Crystal & Space group & Method & Longitudinal sound speed in the polycrystalline material [km s⁻¹] & Transverse sound velocity vt of the polycrystalline aggregate [km s⁻¹] & θD from the mean sound velocity [K] & measured \\
\hline
Ba2HfTaO6 & Fm-3m & SevenNet-0 (machine-learned potential) & 5.499 & 2.966 & 404.1 & - \\
ordered V5In0.5Ga0.5 & C2/m & DFT (PBEsol) & 6.242 & 3.184 & 444.5 & - \\
Mg4TaNbN6 & C2 & DFT (PBEsol) & 6.933 & 3.731 & 538.8 & - \\
Tl2CdZnF6 & Fm-3m & PET-MAD-S 1.6 (machine-learned potential) & 3.803 & 1.789 & 240.9 & - \\
HfRuFe4 & F-43m & MACE-MPA-0 (machine-learned potential) & 5.100 & 2.732 & 382.0 & - \\
ZrAgZn2 & Fm-3m & PET-OMat-S (machine-learned potential) & 4.381 & 2.211 & 286.8 & - \\
TaRuSi & Cmcm & DFT (PBEsol) & 5.902 & 3.159 & 429.9 & TaRuSi (orthorhombic TiFeSi type, Ima2): Debye temperature = 296 K (ceramic, calorimetric, low-temperature specific heat) \\
RhPdCuAl & F-43m & PET-OMAD-S (machine-learned potential) & 5.305 & 2.642 & 375.0 & - \\
HfZrIr4Ga2 & Cmmm & HSE06 hybrid DFT & 4.912 & 2.606 & 347.0 & - \\
La2Pd4Pt3AuAg2 & Pm & DFT (PBEsol) & 4.187 & 2.089 & 265.6 & - \\
LiCuGa2Se2S2 & C2 & DFT (PBEsol) & 4.625 & 2.444 & 297.8 & - \\
TiRu7 & Fm-3m & MACE-MPA-0 (machine-learned potential) & 6.477 & 3.574 & 490.0 & - \\